{"formula": "CaMg2As2", "sg": "P-3m1", "xc": "r²SCAN", "volume per atom [A^3/atom]": 23.3, "expt.": "volume 23.26 Å³/atom (diffraction)"}
{"formula": "β-diplatinum silicide", "xc": "r²SCAN", "volume per atom [A^3/atom]": 14.6, "expt.": "Pt2Si (I4/mmm): volume 15.49 Å³/atom (diffraction)"}
{"formula": "Na3BN2", "sg": "P2_1/c", "xc": "r²SCAN+rVV10", "volume per atom [A^3/atom]": 13.4, "expt.": "volume 13.87 Å³/atom (diffraction)"}
{"formula": "Ca16GaGe15O48", "sg": "P-1", "xc": "r²SCANh", "volume per atom [A^3/atom]": 10.3}
{"formula": "SnGe7Te8", "sg": "R3m", "xc": "r²SCAN+rVV10", "volume per atom [A^3/atom]": 27.9}
{"formula": "FeIr5", "sg": "C2/m", "xc": "r²SCAN", "volume per atom [A^3/atom]": 13.9}
{"formula": "Ca2NiGe2", "sg": "C2/m", "xc": "PBEsol", "volume per atom [A^3/atom]": 20.1}
{"formula": "Sc2InN", "sg": "P6_3/mmc", "case": "ISPIN = 1", "xc": "r²SCAN", "volume per atom [A^3/atom]": 17.2}